DFT results

According to PBEsol, rhombohedral Nb<sub>2</sub>C (R-3m) has a mean atomic volume of 13.9 Å³ per atom.
According to PBE, Lu4PdGe8 (Pmm2) has a DOS within ~0.4 eV of E<sub>F</sub> of 0.364 states/eV per atom.
According to r2SCAN, wurtzite InAs has a frequency of the lowest Γ-point optical mode (negative values denote imaginary frequencies) of 40.58 cm⁻¹.
At the GFN1-xTB (tight binding) level, monoclinic Ga<sub>4</sub>P<sub>3</sub>As (Pm) shows a bulk modulus K of 66 GPa.
According to PBEsol, monoclinic TaVO<sub>5</sub> (Pm) (P = 1.5 GPa) has a mean atomic volume of 12.1 Å³ per atom. Measurements on TaVO5 (Pnma) at ambient pressure find a volume of 16.19 Å³/atom (diffraction).
According to PBE, alpha-NiS (ε<sub>biax</sub> = +2.4% in the (11-20) plane, all other strains zero) (remark: doubtful) has an average Fermi velocity of 3.275 10⁵ m/s.
According to rigid-ion Morse (force field), rhombohedral MgZn<sub>4</sub>O<sub>5</sub> (R3m) has a bulk modulus K of 145 GPa.
At the GW (G0W0@PBEsol) level, tetragonal BaZrO<sub>3</sub> (I4/mcm) (-1.5% [001] uniaxial strain) shows a calculated E<sub>g</sub> of 4.75 eV. Experiment gives unstrained BaZrO3 (Pm-3m) a band gap of 5.02 eV (powder, diffuse reflectance).